Calculated properties

Task: estimate the GLLB-SC result for Ga2InO6Sc [R3, rhombohedral] (-0.75% biaxial strain in the (0001) plane).
Answer: theoretical lowest direct band-gap energy E_dir 5.288 eV

Task: estimate the PET-OMat-S (machine-learned potential) result for W3MoO12 [P4mm] (+1.6% biaxial strain in the (001) plane).
Answer: ΔE vs. the undeformed cell 10.33 meV per atom and mean in-plane normal stress in the tension-positive convention 7.431 GPa

Q: What does PET-OMat-S (machine-learned potential) give for SnTiS4 [P-4m2]?
A: The minimum optical phonon frequency ω_min at the Γ point (imaginary modes negative) is 53.03 cm⁻¹.

Task: estimate the MACE-MPA-0+D3(BJ) (machine-learned potential) result for AsGa3Sb2 [I-4m2, tetragonal] (-2.4% uniaxial strain along [001]).
Answer: volume 26.5 Å³ per atom

Q: What does MACE-MPA-0 (machine-learned potential) give for AlBaGe [P-6m2, hexagonal] (remark: without LO-TO splitting)?
A: The highest optical phonon frequency at Γ is 283 cm⁻¹.

In the lab, Cs2O3Pb (Cmc21) shows a = 11.32, b = 7.84, c = 6.05 Å (on the paper's own axes).
Task: estimate the PBE result for Cs2O3Pb [Cmc2_1, orthorhombic].
Answer: lattice parameter along the a axis 11.59 Å, unit-cell edge length b 7.877 Å, unit-cell parameter c 6.196 Å, D_calc 6.120 g/cm3 and mean NN distance 2.433 Å

In the lab, unstrained GeS (orthorhombic layered, Pnma) shows a hole mass of 2.44 m_e (along c, 77 K, ARPES).
Q: What does PBEsol give for orthorhombic germanium monosulfide (+2% biaxial strain in the (100) plane)?
A: The mh* (harmonic average over directions) is 0.490 m_e.

Experiment gives GaAs (F-43m) a hole mass of 0.48 m_e.
Q: What does r2SCAN give for zinc-blende GaAs [F-43m]?
A: The mh* (harmonic average over directions) is 0.117 m_e.

Q: What does MS2 give for GeTeO4 [Cmmm] (at 15 GPa) (remark: doubtful: the gap is so narrow that the bands may be inverted)?
A: The mh* (harmonic average over directions) is 0.553 m_e.

Q: What does GFN1-xTB (tight binding) give for w-boron nitride?
A: The C33 is 1041 GPa and the C44 is 308.7 GPa.

Task: estimate the RPBE result for TaW2Mo [F-43m] (remark: doubtful: it includes the strain energy of another functional's geometry).
Answer: ΔHf -0.08 eV per atom

Q: What does MACE-MPA-0 (machine-learned potential) give for SrAl2TiO6 [P4/mmm]?
A: The C44 is 89.60 GPa, the polycrystalline Poisson's ratio ν (Hill average) is 0.262, the longitudinal wave velocity of the polycrystalline aggregate is 8.311 km/s, the polycrystalline shear wave velocity is 4.724 km/s and the ΘD (elastic) is 722.6 K.

Q: What does PET-OMAD-S+D3(BJ) (machine-learned potential) give for Hg4GeS6 [Cc] (-0.75% biaxial strain in the (001) plane)?
A: The volume is 22.1 Å³ per atom.

Task: estimate the r2SCAN result for Au3CuSn4 [P2/m, monoclinic] (-2.4% biaxial strain in the (010) plane) (remark: doubtful).
Answer: ΔE vs. the undeformed cell 10.34 meV per atom

Task: estimate the r2SCAN result for P2PtSn3 [P1, triclinic].
Answer: volume 22.9 Å³ per atom

Q: What does PBEsol give for AlInN3Sc [Imm2, orthorhombic]?
A: The volume is 10.8 Å³ per atom.

Q: What does Stillinger-Weber (force field) give for a sheet of WMoSe4 (+2.25% uniaxial strain along a shortest lattice vector)?
A: The ΔE vs. the undeformed cell is 5.482 meV per atom and the uniaxial stress (tension positive) is 2.466 N/m.

Q: What does PBEsol give for C4GeSi3Sn2 [R3m, rhombohedral]?
A: The lattice parameter along the a axis is 3.417 Å, the unit-cell parameter c is 42.70 Å, the D_calc is 5.105 g/cm3, the mean NN distance is 1.994 Å, the shortest Ge–neighbor distance in the first coordination shell is 2.260 Å and the distance from germanium to the furthest atom in its first coordination sphere is 2.260 Å.

Task: estimate the MACE-MPA-0 (machine-learned potential) result for HfNi6Ta [P-6m2, hexagonal].
Answer: C44 78.00 GPa, polycrystalline Poisson's ratio ν (Hill average) 0.312, longitudinal wave velocity of the polycrystalline aggregate 5.244 km/s, polycrystalline shear wave velocity 2.741 km/s and ΘD (elastic) 392.2 K

In the lab, GaP0.25As0.75 (alloy, F-43m) shows an electron mass of 0.15 m_e (5.7e+18 carriers per cm³, 300 K, n-type, reflectivity and Faraday rotation).
Q: What does TASK give for As3Ga4P [P3m1, trigonal] (at 3 GPa)?
A: The electron effective mass m* is 0.19 m_e.

Task: estimate the PBEsol result for CoFe9PdPt [Pm, monoclinic] (-1.6% uniaxial strain along [001]).
Answer: electronic density of states near the Fermi level (within about 0.4 eV) 0.851 states/eV per atom, spin polarization near the Fermi level -45.22 %, largest atomic spin magnetic moment 2.730 μB, ΔE vs. the undeformed cell 1.626 meV per atom and axial stress under uniaxial loading (tensile positive) -2.087 GPa

Task: estimate the SevenNet-0 (machine-learned potential) result for Ba4HfO8Sn [C2/m, monoclinic] (remark: without LO-TO splitting).
Answer: highest optical phonon frequency at Γ 673 cm⁻¹

Q: What does GFN1-xTB (tight binding) give for SSeW [P-6m2, hexagonal] (-3% biaxial strain in the (0001) plane, other dimensions held)?
A: The mh* (harmonic average over directions) is 1.425 m_e, the ΔE vs. the undeformed cell is 23.41 meV per atom and the mean in-plane normal stress in the tension-positive convention is -7.561 GPa.

Q: What does HSE06 give for a free-standing 2D crystal of gallium(II) sulfide (on the lattice of GaSe)?
A: The E_vac − E_CBM is 4.38 eV.

Experimentally, MnPS3 (C2/m) has an ordered moment of 4.43 μB (for Mn, by neutron diffraction).
Q: What does vdW-DF give for manganese phosphorus trisulfide [C2/m, monoclinic]?
A: The largest atomic spin magnetic moment is 4.369 μB.

In experiments on Mo (Im-3m), the shear modulus is 117 GPa (297 K), the Young's modulus is 324 GPa (wire), the C11 is 463.7 GPa (bcc, 298 K) and the C12 is 172 GPa (cubic, single crystal, 298 K, adiabatic).
Task: estimate the PBEsol result for molybdenum.
Answer: electronic density of states near the Fermi level (within about 0.2 eV) 0.615 states/eV per atom, ⟨vF⟩ 8.062 10⁵ m/s, GH 126.5 GPa, polycrystalline Young's modulus (Hill) 330.2 GPa, C11 497.2 GPa and C12 173.8 GPa

As measured, SiC (F-43m) has a smallest direct gap of 6.0 eV (3C, 298 K).
Q: What does PBE0 give for 3C-silicon carbide?
A: The theoretical lowest direct band-gap energy E_dir is 6.539 eV.

Q: What does rigid-ion Morse (force field) give for BaSrTi2O6 [Pmm2] (remark: doubtful)?
A: The volume is 12.4 Å³ per atom.

Q: What does PET-MAD-S 1.6 (machine-learned potential) give for AgCsO [I4/mmm, tetragonal] (+2% biaxial strain in the (001) plane, other dimensions held)?
A: The ΔE vs. the undeformed cell is 3.578 meV per atom and the mean in-plane normal stress in the tension-positive convention is 1.004 GPa.

Q: What does r2SCAN give for AgCu2Ni [P4mm, tetragonal]?
A: The volume is 12.6 Å³ per atom.

Q: What does PET-OMAD-S (machine-learned potential) give for Be3S2Se2Zn [I4/mmm, tetragonal]?
A: The ΔHf is -0.40 eV per atom.

Q: What does PBEsol give for GeMo [P2_13, cubic]?
A: The ΔHf is -0.20 eV per atom.